compound & space group & system & functional & remark & result & measured \\
\hline
CoFe(100) surface & Cmmm & film 6.9 angstroms in thickness & WC & - & DOS within ~0.2 eV of EF 1.077 states/eV per atom; spin polarization ratio near the Fermi energy -73.87 %; max. atomic spin moment ms 2.845 μ_B & - \\
tungsten diselenide & - & sheet & LDA & - & ionization energy 5.37 eV & - \\
zinc-blende magnesium telluride & - & v(Mg)×, periodic cell with 32 atoms & PBE & - & mean outward displacement of first-shell atoms from the defect site -0.163 Å; maximum atomic displacement in the host lattice 0.163 Å & - \\
WMo2Ni2(100) surface & C2/m & film 7.9 angstroms in thickness & PBE & - & workfunction 4.31 eV & - \\
zirconium pentatelluride & Cmcm & - & r²SCAN+D3(BJ) & - & a-axis lattice constant 4.016 Å; lattice parameter b 14.74 Å; c 13.68 Å; ρ 5.981 g/cm^3; mean NN distance 2.885 Å; average layer spacing d_avg 7.373 Å & a = 3.987, b = 14.53, c = 13.724 Å (on the paper's own axes), density 6.102 g/cm³ (X-ray lattice constants) \\
Al2AsSb & P-4m2 & - & r2SCAN & - & calculated widest band gap in the vicinity of the Fermi level 1.074 eV; calculated energy gap between occupied and unoccupied states 1.074 eV & - \\
lead iron tantalate & Fm-3m & - & PBEsol & not the ground state & a-axis lattice constant 7.975 Å; ρ 9.783 g/cm^3; mean NN distance 2.153 Å; mean bond length at the Pb site for 12-fold coordination 2.820 Å & - \\
Zr2TiN3 & P2/m & C(i)×, periodic cell with 24 atoms & r2SCAN & - & maximum atomic displacement in the host lattice 0.743 Å & - \\
BaCo2As2(101) surface & I4/mmm & film 11.1 angstroms in thickness & PBEsol & - & workfunction 4.09 eV & - \\
CuO & P42/mmc & neutral O vacancy, 32-atom cell, Cu-rich & PBE & - & formation energy E_f 0.72 eV & - \\
NbRu2Al & Fm-3m & v(Ru)×, periodic cell with 32 atoms & PBEsol & - & DOS within ~0.4 eV of EF 0.287 states/eV per atom & - \\
Al4BiAs2Sb(11-20) surface & R3m & film 10.7 angstroms in thickness & rev-vdW-DF2 & doubtful: it includes the strain energy of another functional's geometry & surface formation energy 0.62 J m-2 & - \\
Ag5In3(11-20) surface & P-3m1 & film 7.8 angstroms in thickness & PBE & - & DOS within ~0.2 eV of EF 0.333 states/eV per atom & - \\
thortveitite-type Mg2As2O7 & C2/m & (110) surface, 10.2 Å film & PBEsol & doubtful: the cells may differ in a second way, such as a distortion that only some of them made, so their differences needn't come from the stated change & ionization energy 7.68 eV & - \\
SnGeSb4Te8 & Cm & - & PET-MAD-S 1.6+D3(BJ) (machine-learned potential) & without LO-TO splitting & highest optical phonon frequency at Γ 182 cm⁻¹ & - \\
AlB2-type chromium diboride & - & - & PBEsol & - & DOS within ~0.4 eV of EF 0.748 states/eV per atom; spin polarization ratio near the Fermi energy 42.89 %; max. atomic spin moment ms 0.547 μ_B; direction-averaged Drude plasma frequency 5.715 eV; in-plane Drude plasma frequency 5.271 eV; Drude plasma frequency for light polarized along c 6.513 eV & ordered moment 0.5 μB (for Cr, in a cycloidal order, by neutron scattering, on a very thin sample) \\
Ba2CaHf2ZrO9 & Amm2 & - & PBEsol & doubtful: the cell and its end members may not have kept one structure & ΔE_mix vs. Amm2 Ba2CaHf3O9 and Amm2 Ba2CaZr3O9 0.33 meV/atom & - \\
Sb2SeTe2 & R3m & sheet, 3-layer stack & PBE+D3 & doubtful: the gap is so narrow that the bands may be crossed or inverted & calculated smallest direct gap 0.154 eV & bulk Sb2SeTe2 (R-3m): band gap 0.34 eV (296 K, optical transmission) \\
MgY2Se4 & Fd-3m & Hf substituting for Y, 25% Hf & B3LYP & - & calculated widest band gap in the vicinity of the Fermi level 1.802 eV; calculated energy gap between occupied and unoccupied states 0.000 eV & - \\
Ge2SiN4(010) surface & P2_1/m & film 7.6 angstroms in thickness & PBEsol & - & electron affinity χ 5.00 eV & - \\
Si3C & P3m1 & - & PBEsol & - & DOS within ~0.4 eV of EF 0.189 states/eV per atom & - \\
brookite titanium dioxide(010) surface & Pbca & film 9.2 angstroms in thickness & PBE+U & doubtful: it includes the strain energy of another functional's geometry & surface formation energy 1.23 J m-2 & TiO2 (brookite, Pbca): mean surface energy 1 J/m² (calorimetry) \\
MgCdTe2(11-20) surface & R3m & film 7.0 angstroms in thickness & HSE06 & - & ionization energy 6.00 eV & - \\
LiSn2As2 & - & (11-20) film, about 8 Å thick, with gallium in place of the outermost tin & PBEsol & - & DOS within ~0.2 eV of EF 0.275 states/eV per atom & - \\